Computed values

ordered SnSe₀.₅Te₀.₅, freestanding sheet by evGW0@r2SCAN -> freestanding-film absorptance A(589 nm) 32.22 %, freestanding-film absorptance A(193 nm) 8.983 %
Cs₂I₆Nb (space group Fm-3m), ε_biax = -1.2% in the (110) plane by PBEsol+DMFT -> maximum long-time d-shell magnetic moment in the paramagnetic phase 0.994 μ_B, largest instantaneous d-electron local moment 1.754 μ_B
Al6N4PAs (space group P3m1), on the lattice of Ga6N4PAs by DFT (PBEsol) -> bulk modulus 102 GPa
ordered Zr₀.₅Ti₀.₅O₂ (space group Pmmm), -1.2% axial strain in the [010] direction by r2SCAN meta-GGA -> mean atomic volume 11.6 Å3/atom
MoSe₂ (space group P-6m2), external pressure of 0.5 GPa by mTASK -> median optical transition energy 4.409 eV
alpha-NbPt₃ by PET-OMAD-S (machine-learned potential) -> mean atomic volume 15.4 Å3/atom; vs experimental value: NbPt3 (P21/m): volume 15.35 Å³/atom (diffraction)
AsRh (space group Pnma), +0.8% axial strain in the [001] direction by DFT (PBEsol) -> mean atomic volume 15.4 Å3/atom; vs experimental value: unstrained AsRh (Pnma): volume 15.09 Å³/atom (diffraction)
ordered In₀.₂₅Ga₀.₇₅Te₀.₅Se₀.₅ (space group Cm), -3% axial strain in the [010] direction by HSE06+D3 -> unit cell dimension a 17.34 Å, b 3.859 Å, c-axis lattice parameter 6.941 Å, ρ_calc 5.329 g/cm³, mean nearest-neighbour distance 2.535 Å, shortest bond length from Ga to its first coordination sphere 2.479 Å
Nb₂Ru (space group I4/mcm) by DFT (PBEsol) -> DOS within ~0.2 eV of E_F 1.083 states/eV per atom
CoNb₄P (space group P4/mcc) by r2SCAN meta-GGA -> DOS within ~0.4 eV of E_F 0.810 states/eV per atom
Ba₂CoCuN (space group P4/mmm), lattice parameters set to Ba₂CoAuN values by r2SCAN meta-GGA -> DOS within ~0.2 eV of E_F 0.465 states/eV per atom, spin polarization near the Fermi level -6.03 %
K2LiP (space group Cmcm) by DFT (PBEsol) -> m_e* 0.19 m_0
As₂BaPt (space group Cmcm) by DFT (PBEsol) -> E_f -0.89 eV/atom
AuPd₂PtZn (space group Cmcm) by HSE12s -> computed band gap 0.00 eV
SnIn4Te7 (space group P-3m1), on the lattice of SnSb4Te7 by rev-vdW-DF2 -> DOS within ~0.4 eV of E_F 0.403 states/eV per atom
Ba₂HfO₄ (space group I4/mmm) by HSE06 hybrid DFT -> bulk modulus 119 GPa
Co₃Ge₃MoSi (space group P1), external pressure of 2.5 GPa by r2SCAN meta-GGA -> mean atomic volume 12.7 Å3/atom
C₃Se₈ (space group P-1) by rev-vdW-DF2 (remark: doubtful) -> reciprocal of the direction-averaged inverse hole effective mass 0.942 m_0
AlB2-type B₂Cr, ε_biax = +3% in the (0001) plane by PBEsol+SOC -> computed band gap 0.00 eV; vs experimental value: unstrained B2Cr (P6/mmm): band gap 0 eV (a metal, no gap)
LaCdPb (space group P63mc) by LAK -> mean atomic volume 31.3 Å3/atom
S₁₀Sn₃Ta₂ (space group P-3m1), lattice parameters set to Ta₂Sn₃Se₁₀ values by r2SCAN+D3(BJ) -> DOS within ~0.4 eV of E_F 0.319 states/eV per atom
CrIr₉V₂ (space group P4/mmm) by optB88-vdW -> computed band gap 0.00 eV
AlCuPt (space group Imma) by DFT-LDA -> DOS within ~0.2 eV of E_F 0.372 states/eV per atom
NiPdPtSi₂ (space group Pmc2₁), ε_biax = -1.2% in the (100) plane by r2SCAN meta-GGA -> computed band gap 0.00 eV
HfZr6In (space group Amm2) by r2SCAN meta-GGA -> ρ_calc 7.629 g/cm³, mean nearest-neighbour distance 3.143 Å, unit cell dimension a 8.913 Å, b 6.417 Å, c-axis lattice parameter 19.20 Å
Ni5Si (space group Cmmm), +0.8% biaxial strain in the (001) plane by PET-OMat-S (machine-learned potential) -> mean atomic volume 10.8 Å3/atom
2Ha-Se₂Ta, under uniaxial strain of -3% in the [11-20] direction, other dimensions fixed by OFR2 -> DOS within ~0.2 eV of E_F 0.800 states/eV per atom
Al₂Ga₂NP₃ (space group Cm) by GFN1-xTB (tight binding) -> mean atomic volume 19.4 Å3/atom
B₂BaGa₂O₇ (space group Cmcm), ε_biax = -3% in the (001) plane by HSE06 hybrid DFT -> mean atomic volume 12.0 Å3/atom; vs experimental value: unstrained B2BaGa2O7 (Cmcm): volume 12.36 Å³/atom (diffraction)
Ge₃NiS₄ (space group Pmmm) by MS2 -> DOS within ~0.2 eV of E_F 0.252 states/eV per atom, spin polarization near the Fermi level -34.62 %, largest single-site spin moment (m_max) 1.293 μ_B
MnPd2Al4 (space group R-3m), spins alternating (0001) planes by DFT (PBEsol) -> ρ_calc 6.019 g/cm³, mean nearest-neighbour distance 2.538 Å
Na₆O₇Si₂ (space group P2/c) by r2SCAN meta-GGA -> mean atomic volume 12.9 Å3/atom